Calculated properties

MACE-MPA-0 (machine-learned potential) predicts that orthorhombic barium hydride has a V/N of 18.3 Å³/atom. When it is measured, the volume is 18.54 Å³/atom (diffraction).
PBEsol predicts that a neutral Sc-on-Y antisite in YSc2InN4 (space group Pmm2) (biaxially strained by +2% in the (001) plane (ordered-cell indices), supercell of 32 atoms, chemical potentials of the pure elements) has a defect formation energy of -0.22 eV.
LDA predicts that the CoAuSi4(11-20) surface (space group R-3m) (5.9 Å thick layer) has a density of states within about 0.2 eV of the Fermi energy of 0.451 states/eV per atom.
MACE-MPA-0 (machine-learned potential) gives the WFeCo2P2(100) surface (space group Pmn21) (7.2 Å thick layer) a γ_surf of 2.06 J m⁻².
PBE gives GaNbS2Se2 (space group Pm) a computed band gap of 0.00 eV.
r2SCAN+rVV10 predicts that a neutral B vacancy in BP (space group P63/mmc) (48-atom cell) has an average outward displacement of the defect's nearest neighbors of -0.063 Å and a maximum atomic displacement in the host lattice of 0.063 Å.
r²SCAN gives the ordered AlSe0.5S0.5(100) surface (space group Pmn21) (5.6 Å thick layer) an electron affinity (EA) of 4.32 eV.
LDA gives the (11-20) surface of Li2NbBiO6 (space group R-3) (10.5 Å film) an ionization energy of 7.33 eV.
PBEsol predicts that Au4Ga2Sn4BiSb (space group P-42m) has a V/N of 23.9 Å³/atom.
PBEsol gives the In2GaAs3(100) surface (space group I-4m2) (4.2 Å thick layer) an electron affinity (EA) of 3.95 eV.
r²SCAN predicts that nickel chromite (space group Fd-3m) has a maximum local spin moment of 2.840 Bohr magnetons. Measurements on NiCr2O4 (Fddd) find an ordered moment of 1.83 μB (for Ni, 2 K, neutron powder diffraction).
LAK predicts that Ti4AlGeC2 (space group P-6m2) (biaxially strained by -1.2% in the ordered crystal's own (0001) plane) has a density of states within about 0.4 eV of the Fermi energy of 0.368 states/eV per atom.
r²SCAN predicts that the RuPt(11-20) surface (space group P-6m2) (6.8 Å thick layer) has a γ_surf of 2.46 J m⁻².
PBEsol gives a Ga-for-Ge substitution in Mg2TiGeO6 (space group R3) (1/4 substitution) (remark: doubtful: the moment doesn't fit the electron count, so bands are partly filled on this k-mesh) a total spin magnetic moment of the cell of 0.881 Bohr magnetons and a maximum local spin moment of 0.075 Bohr magnetons.
r²SCAN gives the (0001) surface of A-type Lu2O3 (space group P-3m1) (11.5 Å film) an electron affinity (EA) of 2.43 eV. When Lu2O3 (Ia-3) is measured, the electron affinity is 2 eV.
PBEsol predicts that the NiAs-type SnCu(10-10) surface (3.6 Å thick layer) has a density of states within about 0.2 eV of the Fermi energy of 0.497 states/eV per atom.
SevenNet-0 (machine-learned potential) gives a neutral interstitial H atom in A15 niobium-germanium (space group Pm-3n) (32-atom host supercell, Ge-rich regime) a defect formation energy of -0.58 eV.
WC gives a Se-for-S substitution (site 3 of 4) in MoReS4 (space group P-1) (1/16 substitution) (remark: doubtful: it includes the strain energy of another functional's geometry) a ΔE_sub of 0.32 eV.
PBE gives a (10-10) thin film of lithium chloride (with a thickness of about 14 Å) an ionization energy of 7.49 eV.
PBEsol predicts that a Hg-for-Ga substitution (site 5 of 5) in GaVC2 (space group P1) (1/10 substitution) (remark: doubtful) has a ΔE_sub of 2.79 eV.
LDA predicts that a neutral Mn vacancy in La2MnFeSi2 (space group P-4m2) (24-atom cell, from the pure elements) (remark: doubtful: it includes the strain energy of another functional's geometry) has a defect formation energy of 0.71 eV.
PBEsol predicts that Nb2CN (space group P3m1) has a V/N of 13.3 Å³/atom.
PBE gives the (010) surface of AlTaO4 (space group Pbcn) (16.9 Å film) (remark: doubtful: it includes the strain energy of another functional's geometry) a γ_surf of 1.26 J m⁻².
PBE+rVV10L gives the (110) surface of MnRhP4 (space group P2/m) (9.7 Å film) a net spin moment of 0.10 μB per atom.
PBE predicts that zirconium germanate (space group I-4m2) has an a of 3.852 Å, a unit-cell edge length c of 10.31 Å, a mass per unit volume of 4.946 g/cc, a mean NN distance of 1.952 Å and a smallest interatomic separation of 1.913 Å.
PET-OMAD-S (machine-learned potential) predicts that the ordered W0.5Mo0.5Si2(100) surface (space group C2/m) (11.7 Å thick layer) has a γ_surf of 2.44 J m⁻².
HSE06@PBE gives HfSiO4 (space group I41/amd) a computed band gap of 7.42 eV. Experimentally, HfSiO4 (amorphous) has a band gap of 6.0 eV.
r²SCAN predicts that Sr3HfNb2O9 (space group Cmmm) has a V/N of 13.4 Å³/atom.
PBEsol gives the tetragonal germanium oxide(001) surface (11.6 Å thick layer) an electron affinity (EA) of 6.25 eV.
PBE gives the Fe2CoO3(001) surface (space group I4/mmm) (6.3 Å thick layer) (remark: doubtful: it includes the strain energy of another functional's geometry) a γ_surf of 0.66 J m⁻².
PBE gives a Co-for-Pt substitution in platinum diarsenide (space group Pa-3) (1/8 substitution) (remark: doubtful) a ΔE_sub of 0.91 eV.
SCAN predicts that the TaNb2C3(001) surface (space group I4/mmm) (13.4 Å thick layer) (remark: doubtful: it includes the strain energy of another functional's geometry) has a γ_surf of 1.56 J m⁻².